First-principles data

At the r2SCAN level, AcAl11GeO17N2 (No. 36) shows a formation energy from the elements of -3.03 eV/atom.
According to r2SCAN, MgSn(BO3)2 (No. 148) has a magnetic moment per atom of 0.00 Bohr magnetons per atom.
According to r2SCAN, K4O(SO4) (I-4) has a volumetric mass density of 2.28 g/cm^3, a decomposition energy ΔE_d (compound minus competing phases) of 80 meV atom⁻¹ and a crystal binding energy relative to isolated atoms of 3.76 eV/atom.
At the r2SCAN level, HfO2: monoclinic HfO2 with 3 C and 1 Ti added, and 1 Hf and 1 O removed, in charge state +2, structure 029fd2 shows a relative energy (starting structure = 0) of -1.25 eV.
At the r2SCAN level, Ho2O2Se (P-3m1) shows a mean atomic volume of 16.9 A^3/atom. When it is measured, the volume is 16.98 Å³/atom (diffraction).
According to r2SCAN+rVV10, LaIr3Si2 (No. 191) has a mean atomic volume of 16.7 A^3/atom.
According to PBEsol, Al2In2As3Sb on AlGaSb2 at +0% strain, cation first has a barrier strain magnitude of 2.33 %.
At the VASP (PBEsol with hybrid band edges) level, AlSb with 35% GaSb, doped with 10^19.3 cm⁻³ Zn, grown at 550 °C with anion share 0.3 shows a base-10 logarithm of the hole concentration per cm³ of 19.30, an acceptor ionization energy of 0.0255 eV, a log10 of the compensating charge density in cm⁻³ of 15.59 and a dopant chemical potential relative to saturation of -0.0530 eV.
According to PBEsol, LaGeSi (I41md) has a volumetric mass density of 6.00 g/cm^3 and a density of states at the Fermi energy of 0.53 per eV per atom.
At the VASP (PBEsol) level, the Σ5(310) grain boundary in silver with co-segregated copper and yttrium shows an ideal work of separation of 2.39 J/m^2, a GB segregation energy of -0.698 eV per solute and a grain boundary expansion of 1.65 Å.
At the PBE level, AlB2-type ThNi2 shows a volumetric mass density of 10.49 g/cm^3, a decomposition energy ΔE_d (compound minus competing phases) of 26 meV atom⁻¹, a crystal binding energy relative to isolated atoms of 5.70 eV/atom and a density of states at the Fermi energy of 1.15 per eV per atom.
According to r2SCAN, Si: the Si(001) surface with 2 Cl and 1 O added, structure 24084d has a relative energy (starting structure = 0) of -0.79 eV.
According to r2SCAN, AcCuC (No. 12) has a formation energy from the elements of -0.16 eV/atom.
According to r2SCAN, CsPdSi (No. 12) has a formation energy from the elements of -0.40 eV/atom.
According to HSE06, HgNbO3 (No. 2) has a calculated E_g of 3.39 eV.
At the PBE level, the H3C-Si-O-Si(O)(O)-NH2 dimer structure at a strain of +0.5% shows a sum of the strain and steric energies of 0.50 eV per dimer and an ionisation potential of 3.89 eV.
At the r2SCAN level, Ba2CdAs2 (No. 72) shows a magnetic moment per atom of 0.00 Bohr magnetons per atom.
At the VASP (PBEsol with hybrid band edges) level, GaN with Mg impurities at 10^15 cm⁻³, grown at 1050 °C under conditions corresponding to 1 on a scale from anion-poor (0) to anion-rich (1) shows an acceptor ionization energy of 0.529 eV.
According to r2SCAN+rVV10, RaBeSe2 (C2/m) has a magnetic moment per atom of 0.00 Bohr magnetons per atom.
At the r2SCAN level, epsilon-HfH2 shows a volumetric mass density of 11.59 g/cm^3, a crystal binding energy relative to isolated atoms of 4.21 eV/atom and a density of states at the Fermi energy of 0.16 per eV per atom. In the lab, it shows a density of 11.4 g/cm³ (tetragonal, 298 K).
According to r2SCAN, Li3AgCl4 (No. 65) has a volumetric mass density of 3.07 g/cm^3.
According to our DFT code (r2SCAN), cubic AlN, doped with 10^16 cm⁻³ Mg, grown at 1100 °C with anion share 0.8 and 10^−1 bar of hydrogen, annealed at 1100 °C (remark: hydrogen from H2 or its compound with the anion, whichever gives it the lower chemical potential; an upper limit) has a log10 of the compensating charge density in cm⁻³ of 12.
At the the learned potential PET-MAD (on structures that it relaxed and DFT didn't) level, Ba3Sr2Nb4O15 (P-3m1) (ion: Cu, by: interstitial) shows a Cu interstitial migration barrier (MLIP) of 1.40 eV.
According to HSE06, Ta3N5 (No. 63) has a calculated smallest valence-to-conduction band separation at the same k-point of 2.48 eV.
At the r2SCAN level, ZnGaF5 (No. 15) shows a formation energy from the elements of -2.72 eV/atom.
At the r2SCAN level, SrTiF6 (No. 166) shows a formation energy from the elements of -3.93 eV/atom.
At the r2SCAN+rVV10 level, PbCd(BO3)2 (R-3) shows a mean atomic volume of 11.2 A^3/atom.
According to VASP (PBEsol with hybrid band edges), WSe2 grown in a hydrogen ambient (10^−1 bar, 1075 °C, anion share 0.65) with Nb at a doping level of 10^20.52 cm⁻³ and given a post-growth anneal at 1050 °C has a base-10 logarithm of the hole concentration per cm³ of 20.52, an acceptor ionization energy of 0.139 eV, a log₁₀ of the solute saturation concentration in cm⁻³ of 20.87 and a dopant chemical potential relative to saturation of -0.209 eV.
At the PBE level, YMgNi (No. 63) shows a mean atomic volume of 21.5 A^3/atom.
At the r2SCAN+rVV10 level, vacancy-ordered double perovskite Cs2SnCl6 shows an effective hole mass m_h* along the direction of largest mass of 2.47 m₀, an energy separation between the highest and second-highest valence bands at the VBM k-point of 0.00 eV, a minimum energy separation to the next conduction band for states near the CBM of 3.84 eV and a minimum splitting between the top two valence bands near the VBM of 0.00 eV.
According to r2SCAN, NaBO2 (No. 122) has a formation energy from the elements of -2.36 eV/atom. As measured, NaBO2 (R-3c) has a formation enthalpy of -977 kJ/mol (298 K).
At the VASP (PBEsol with hybrid band edges) level, WS2 with 10% WSe2, doped with 10^20.6 cm⁻³ Nb, grown at 1100 °C with anion share 0.6 shows a base-10 logarithm of the hole concentration per cm³ of 20.60, a log₁₀ of the solute saturation concentration in cm⁻³ of 20.43 and a dopant chemical potential relative to saturation of 0.118 eV.